Computed values

Task: estimate the PBE result for wurtzite Si₀.₅Ge₀.₅ [P6₃mc].
Answer: V/N 22.1 Å³/atom

Task: estimate the LAK result for Al1 Ga6 Sb7 [Imm2].
Answer: V/N 30.7 Å³/atom

Task: estimate the PBE+D3(BJ) result for S4 W1 Zr1 [P6̄m2] (-1% biaxial strain in the (0001) plane).
Answer: V/N 18.9 Å³/atom

Task: estimate the PBEsol result for Al2 Co1 Ir1 [Fm3̄m].
Answer: V/N 12.4 Å³/atom

Task: estimate the PET-OMat-S+D3(BJ) (machine-learned potential) result for Cd1 Li2 S4 Sn1 [I4̄2m].
Answer: V/N 22.0 Å³/atom
Experimentally, Cd1 Li2 S4 Sn1 (Pmn21) has a volume of 22.48 Å³/atom (296 K, diffraction).

Task: estimate the PBE result for C2 Mn5 Sc1 Sn2 [I4/mmm].
Answer: V/N 14.2 Å³/atom

Q: What does PBE give for bcc molybdenum?
A: The V/N is 15.7 Å³/atom.
In experiments on it, the volume is 15.59 Å³/atom (diffraction).

Task: estimate the WC result for γ-magnesium hydride [Pbcn].
Answer: V/N 9.9 Å³/atom
As measured, MgH2 (P42/mnm) has a volume of 10.27 Å³/atom (diffraction).

Q: What does SevenNet-0 (machine-learned potential) give for scandium aluminate (ScAlO₃) [R3c] (+1.5% biaxial strain in the (0001) plane)?
A: The V/N is 10.2 Å³/atom.
In experiments on unstrained ScAlO3 (Pnma), the volume is 9.30 Å³/atom (283 K, diffraction).

Q: What does PBEsol give for TaW2Mo [P2/m]?
A: The V/N is 16.0 Å³/atom.

Q: What does PBEsol give for HfGeO4 [P-4m2]?
A: The V/N is 10.4 Å³/atom.
When HfGeO4 (I41/a) is measured, the volume is 10.34 Å³/atom (diffraction).

Task: estimate the PBEsol result for ordered Si₂.₅Ge₀.₅C₂ [P3m1].
Answer: V/N 12.0 Å³/atom

Task: estimate the PBE result for As4 Ba2 Co2 O1 Ti2 [I4/mmm].
Answer: V/N 20.1 Å³/atom

Task: estimate the SevenNet-0 (machine-learned potential) result for CrMnZnAl9 [P-6m2].
Answer: V/N 15.3 Å³/atom

Task: estimate the LDA result for Al1 Ga2 N4 Sb1 [Pm].
Answer: V/N 12.2 Å³/atom

Task: estimate the PBEsol result for Cu3GaO3 [R32].
Answer: V/N 11.4 Å³/atom

Q: What does PBE give for Ag3 Cd1 Ni1 Se4 [P4̄3m] (no spin)?
A: The V/N is 25.3 Å³/atom.

Q: What does Stillinger-Weber (force field) give for zinc-blende ZnS [F-43m] (-1.2% biaxial strain in the (001) plane)?
A: The V/N is 19.6 Å³/atom.
Measurements on unstrained ZnS (F-43m) find a volume of 19.09 Å³/atom (diffraction).

Task: estimate the LDA result for Cu1 Te2 Y1 [P3m1] (+2.4% biaxial strain in the (10-10) plane).
Answer: V/N 27.2 Å³/atom

Task: estimate the GFN1-xTB (tight binding) result for ordered AlP₀.₈Sb₀.₂ [Imm2].
Answer: V/N 22.0 Å³/atom

Q: What does PBEsol give for Ag2 Cu1 Pd3 Sn2 [Pmm2]?
A: The V/N is 16.1 Å³/atom.

Task: estimate the Stillinger-Weber (force field) result for S2 Se2 Te1 Zn5 [I4̄m2].
Answer: V/N 22.9 Å³/atom

Q: What does PET-OMAD-S (machine-learned potential) give for In4Al2P5Sb [Pm]?
A: The V/N is 24.9 Å³/atom.

Q: What does SevenNet-0 (machine-learned potential) give for Li2 O2 Pb1 [C2/c]?
A: The V/N is 15.1 Å³/atom.